Within HSE06+D3(BJ), a (001)-cut slab of stannic oxide (about 8 Å thick) is found to have a CBM depth below vacuum of 6.29 eV.

Within DFT-PBE, a (100)-oriented tetragonal strontium hafnate surface in I4/mcm, #140 (8.6 Å film) is found to have a CBM depth below vacuum of 2.29 eV.

a (010)-oriented In₃Al₂GaP₃As₃ surface in Cm, #8 (12.3 Å film) was studied in DFT (LDA), where its CBM depth below vacuum equals 4.22 eV.

a (112̄0)-oriented wurtzite cadmium telluride surface in P6₃mc, #186 (6.9 Å film) was studied in optB88-vdW, where its CBM depth below vacuum equals 3.82 eV. When CdTe (zinc blende, F-43m) is measured, the electron affinity is 4.28 eV (300 K).

a (010)-oriented Ge₂BiSbTe₅ surface in Cm, #8 (12.3 Å film) was studied in TPSS, where its CBM depth below vacuum equals 3.96 eV.

A free-standing 2D crystal of PtP₂SnSe₆ in C2, #5 (2 layers) was studied in rev-vdW-DF2, where its CBM depth below vacuum equals 4.75 eV.

A (001)-cut slab of barium chloride (about 9 Å thick, with F for the outermost Cl) was studied in optB88-vdW, where its CBM depth below vacuum equals 1.64 eV.

a (100)-oriented wurtzite-derived zinc silicon nitride surface (10.5 Å film) was studied in AM05, where its CBM depth below vacuum equals 3.31 eV.

Within DFT-PBEsol, a (110)-oriented zinc-blende ZnO surface (6.5 Å film) is found to have a CBM depth below vacuum of 4.69 eV. Experimentally, ZnO (P63mc) has an electron affinity of 4.2 eV (approximate).

Within DFT-PBEsol, the (110) surface of zinc-blende GaP in F-43m (7.7 Å film) is found to have a CBM depth below vacuum of 4.24 eV. In experiments on the (110) surface of GaP (F-43m), the electron affinity is 3.74 eV ((110) face, photoemission ionisation energy less the band gap).

a (112̄0)-oriented hexagonal lanthanum oxysulfide surface in P3̄m1, #164 (6.0 Å film) was studied in DFT-PBEsol, where its CBM depth below vacuum equals 1.77 eV.

a (110)-oriented thortveitite-type magnesium pyroarsenate surface (5.2 Å film) was studied in DFT-PBE, where its CBM depth below vacuum equals 4.51 eV.